How well do first-principles methods describe C4H6CdN8S2 (P21/c)?

### Volume
| source | value | notes |
|---|---|---|
| r2SCAN+rVV10 | 11.01 Å³/atom | calculated |
| measured | 11.40 Å³/atom | 295 K, diffraction |